HSE06 run on Bi6TeO12 in R-3 finished: calculated VBM–CBM gap = 3.51 eV
MACE-MPA-0 (machine-learned potential) run on V7Si in I4/mmm finished: single-crystal elastic constant C44 = 49.21 GPa, Voigt-Reuss-Hill Poisson ratio ν_VRH = 0.376, vL (polycrystal) = 6.428 km s⁻¹, aggregate shear-wave velocity VS = 2.870 km s⁻¹, Debye temperature from elastic wave velocities = 409.4 K
PET-OMat-S (machine-learned potential) run on Ga2AlN3 in C222 finished: Debye temperature from elastic wave velocities = 690.0 K
HSE06 run on LaInS2 in R-3m finished: cell volume per atom = 29.0 Å³ per atom
HSE06 run on BaMnNiAs2 in I-4m2, uud spin arrangement (remark: doubtful) finished: energy difference ΔE with respect to the FM-initialised solution = 19.17 meV per Mn atom
MACE-MPA-0 (machine-learned potential) run on Pt5InGe in P4/mmm, -0.75% biaxial strain in the (001) plane finished: ΔE vs. the undeformed cell = 1.331 meV/atom, average in-plane stress (tensile positive) = -1.725 GPa
r2SCAN+D3(BJ)-ATM run on ordered GaSe0.75S0.25 in Pm finished: E − E(Cm order, 39% unlike pairs) = 0.190 meV/atom
G0W0+BSE run on HgI in I4/mmm, under biaxial strain of -2% in the (001) plane finished: 589 nm refractive index with excitonic contributions included = 3.298
optB88-vdW run on Ga2Al5As4Bi3 in R3m, on the lattice of Ga2Al5P4Bi3 finished: density of states N(E) averaged over approximately EF ± 0.4 eV = 0.064 states/eV per atom
PBEsol run on Ag2TlNbO4 in I-42m finished: calculated lowest direct band-gap energy E_dir = 2.068 eV
r²SCAN run on Hf3Ta4TiSi4 in Amm2 finished: maximum first-shell bond length around tantalum = 3.341 Å
PBEsol run on LiGaPb2O6 in P-31m finished: formation energy = -1.20 eV per atom
r²SCAN run on Fe3Co3PdNi5 in Pmm2, at 8 GPa finished: density of states N(E) averaged over approximately EF ± 0.4 eV = 0.584 states/eV per atom, spin polarization near EF = -54.96 %, maximum local spin moment = 3.065 μ_B
PBEsol run on InNi7O12 in Im-3 finished: magnetization M = 0.01 μB/atom
PET-OMat-S (machine-learned potential) run on Nb3Mo2Cu in P4/mmm finished: cell volume per atom = 16.5 Å³ per atom
HSEsol run on HfNi2Ru4Zn in Amm2, under biaxial strain of -0.75% in the (001) plane finished: calculated VBM–CBM gap = 0.00 eV
PET-OMat-S (machine-learned potential) run on Pd5Pt in P-62m finished: G_Hill = 37.36 GPa, Hill-averaged Young's modulus = 104.7 GPa, single-crystal elastic constant C11 = 238.8 GPa, single-crystal elastic constant C12 = 165.5 GPa, single-crystal elastic constant C13 = 126.9 GPa, single-crystal elastic constant C33 = 263.4 GPa
PBEsol run on HfTa3C3Si in R3m finished: cell volume per atom = 12.7 Å³ per atom
GLLB-SC run on YHCl2 in P63/mmc finished: calculated lowest direct band-gap energy E_dir = 7.020 eV
r²SCAN run on WSO6, sheet finished: density of states N(E) averaged over approximately EF ± 0.2 eV = 0.213 states/eV per atom
PBEsol run on Mg8SeTe7 in Fmm2 finished: calculated VBM–CBM gap = 2.21 eV
MACE-MPA-0 (machine-learned potential) run on Y4SeTe2 in R-3m finished: lowest zone-centre optic mode frequency (negative when imaginary) = 59.29 1/cm
LDA run on Li2HCl in R-3m, under biaxial strain of +2% in the (0001) plane finished: calculated VBM–CBM gap = 3.72 eV
HSE06 run on Co3Ni2AgIn2 in R3m finished: magnetization M = 0.93 μB/atom
PBEsol run on ordered CaAl1.5Ga2.5 in C222 finished: density of states N(E) averaged over approximately EF ± 0.2 eV = 0.256 states/eV per atom
r²SCAN run on MgPd3Cu2 in P-3m1, under biaxial strain of +3% in the (10-10) plane finished: reflectance at 589 nm = 61.19 %, refractive index at a wavelength of 589 nm = 2.315, absorption index k at 589 nm = 3.587, refractive index at a wavelength of 193 nm = 0.999, absorption index k at 193 nm = 1.403
MACE-MPA-0 (machine-learned potential) run on La3SnO2 in I4/mmm finished: lowest zone-centre optic mode frequency (negative when imaginary) = 43.91 1/cm
r²SCAN run on Li2AuTaSe2S2 in Fmm2, using the Li2AgTaSe2S2 cell parameters finished: electron effective mass m* = 0.39 m₀
PBEsol run on BaAlBO3F2 in P63/m, at 8 GPa finished: calculated VBM–CBM gap = 6.91 eV [measured: BaAlBO3F2 (P-62c) at ambient pressure: optical gap = 7.52 eV (UV absorption edge)]
MACE-MPA-0 (machine-learned potential) run on Pd3S in Cmcm, under biaxial strain of +2% in the (010) plane finished: cell volume per atom = 16.3 Å³ per atom
evGW0@r2SCAN run on cubic Cs2AgBiCl6 finished: calculated VBM–CBM gap = 3.35 eV [measured: band gap = 2.77 eV (cubic double perovskite, powder, optical absorption)]
MACE-MPA-0 (machine-learned potential) run on Cu3Tl2SeS in R3m finished: lowest zone-centre optic mode frequency (negative when imaginary) = 28.67 1/cm